DFT results

FeS, sheet by DFT-PBE -> work function 4.87 eV
Ti2ZrHf2N5 (C2/m, #12), Nb substitutional on Ti (Nb(Ti)), 1 in 6 by DFT-r2SCAN -> density of states within about 0.4 eV of the Fermi level 0.360 states/eV per atom
LiBaTeF (P4/nmm, #129), (100) slab, 6.7 Å film by DFT-PBEsol -> computed band gap 1.64 eV
PtZrS2Se2 (Pm, #6), isolated sheet, 4 layers by r2SCAN+D3(BJ) -> cleavage energy 0.42 J/m2
hexagonal LaCl3 (P63/m) by GW (G0W0 from PBE) (remark: doubtful) -> computed band gap 8.69 eV [expt.: band gap 7.0 eV]
TiHfSe4 (P-3m1, #164), Sb substitutional on Ti (Sb(Ti)), 1 in 4 by DFT (LDA) (remark: doubtful: it includes the strain energy of another functional's geometry) -> substitution energy 3.22 eV
Pd3PtSiGe3 (Pm, #6), neutral Ge self-interstitial (Ge(i)), 32-atom cell by DFT-PBE -> density of states within about 0.4 eV of the Fermi level 0.310 states/eV per atom
Ga3Ta12Ge (Fm-3, #202) by MACE-MPA-0 (machine-learned potential) -> transverse speed of sound in a polycrystal 2.164 km/s, elastic Debye temperature 280.2 K
MnSrSbF (P4/nmm, #129), Zn substitutional on Mn (Zn(Mn)), 1 in 8 by DFT-PBEsol -> lattice constant a 4.211 Å, lattice constant c 9.393 Å, mean distance from the doped site to its 8 nearest neighbours 2.856 Å, change in volume per atom 0.301 %
NaLiS2 (C2/m) by DFT-PBEsol -> lattice constant a 6.079 Å, lattice constant b 4.578 Å, lattice constant c 5.936 Å, density 2.135 g/cm³, mean distance to the nearest neighbour 2.393 Å, β of the conventional cell 117.7 °
AgCoY2Sb2 (R3m, #160), (11-20) slab, 9.1 Å film by WC -> ionization potential 3.35 eV
Mo5Ta3 (Im-3m, #229) by DFT (LDA) -> density 13.50 g/cm³, mean distance to the nearest neighbour 2.733 Å, lattice constant a 6.313 Å, mean distance from Mo to its 8 nearest neighbours 2.733 Å, mean distance from Ta to its 8 nearest neighbours 2.733 Å
Zn2SeO (P-4m2, #115) by AM05 -> volume 16.4 Å³/atom
BN (P-6m2, #187) by optB88-vdW -> computed widest gap near the Fermi level 4.351 eV, computed gap between filled and empty levels 4.351 eV [expt.: optical gap 6.04 eV (deep-UV cryogenic micro-photoluminescence of the exciton)]
CuSnO2 (P4mm, #99), isolated sheet, 1 layer by PBE+D3(BJ) -> mean distance to the nearest neighbour 2.022 Å, height between the outermost atoms 1.558 Å, lattice constant a 3.821 Å
Ge2Si (P3m1, #156), (11-20) slab, 5.9 Å film, hydrogen-capped by DFT-r2SCAN (remark: doubtful: it includes the strain energy of another functional's geometry) -> surface energy relative to the bulk and H2 molecules 0.265 J/m²
Sc3GaN4 (P-43m, #215), neutral F at an interstitial site (F(i)), 32-atom cell by DFT-PBEsol -> largest shift of a host atom 0.241 Å
GeSi3C3Sn (P3m1), (11-20) surface, 6.8 Å film by PBEsol+D3 (remark: doubtful: it includes the strain energy of another functional's geometry) -> surface energy 1.36 J/m2
benitoite-type TiBaSi3O9 by B3LYP -> computed widest gap near the Fermi level 5.341 eV, computed gap between filled and empty levels 5.341 eV
AuCdP3 (C2/m, #12) by SevenNet-l3i5 (machine-learned potential) -> volume 20.6 Å³/atom
Mo2Nb2SSe7 (P3m1, #156), P substitutional on Se (P(Se)) (site 5 of 7), 1 in 21 by GFN1-xTB (tight binding) -> density of states within about 0.4 eV of the Fermi level 0.662 states/eV per atom
CuNa5Sb2 (R-3m, #166) by DFT-PBEsol -> volume 26.2 Å³/atom
Ge4Te3SSe4, sheet by SevenNet-l3i5 (machine-learned potential) (remark: doubtful: the cell and its end members may not have kept one structure) -> energy of mixing from GeSSe and GeTeSe as such sheets -5.183 meV/atom
Ruddlesden-Popper TiSr2O4 by rigid-ion Morse (force field) -> volume 13.8 Å³/atom [expt.: volume 13.58 Å³/atom (diffraction)]